CdO (Fm-3m); PBE0; high-frequency relative permittivity 5.13 [expt.: electronic permittivity 5.4]
rubidium hexafluorozirconate (Rb2ZrF6) (P-3m1, no. 164); r²SCAN (remark: the highest of several in any direction); Γ-point LO phonon wavenumber 582 cm-1
Be2(BO3)(OH) (Pbca, no. 61); B3LYP; calculated min. direct gap 7.90 eV
CsCl-type ruthenium monoaluminide; r2SCAN+D3; elastic stiffness coefficient c33 359 GPa; elastic stiffness coefficient c44 140 GPa; elastic stiffness coefficient c66 140 GPa
CaSnSiO5 (C2/c, no. 15); HSE06, corrected for spin-orbit coupling; calculated min. direct gap 5.46 eV
CdI2-type titanium(II) chloride; PBE; E_form -1.47 eV/atom [expt.: formation enthalpy -513.8 kJ/mol (298 K)]
spinel MnCr2S4 (Fd-3m); PBE; total magnetic moment per atom 0.14 μB per atom [expt.: saturation moment per atom 0.1857 μB (powder, 4.2 K, magnetisation)]
indium monobromide (InBr) (Cmcm, no. 63); r2SCANh; E_form -0.78 eV/atom [expt.: formation enthalpy -173.6 kJ/mol (298 K)]
RbY(TeO3)2 (Pnma, no. 62), based on the r2SCAN crystal structure; an optimally tuned hybrid with spin-orbit coupling; calculated energy band gap 5.30 eV
cubic BaF2 (Fm-3m); RPBE; elastic stiffness coefficient c33 78.5 GPa; elastic stiffness coefficient c44 19.5 GPa; elastic stiffness coefficient c66 19.5 GPa [expt.: C44 24.9 GPa (fluorite, single crystal)]
L21 Co2TiSn; r2SCAN+rVV10; E_form -0.40 eV/atom [expt.: formation enthalpy -154 kJ/mol (powder, 298 K, high-temperature direct synthesis calorimetry)]
In2BP3O12 (P63/m, no. 176); LDA; cell volume per atom 12.2 A^3/atom [expt.: volume 12.42 Å³/atom (293 K, diffraction)]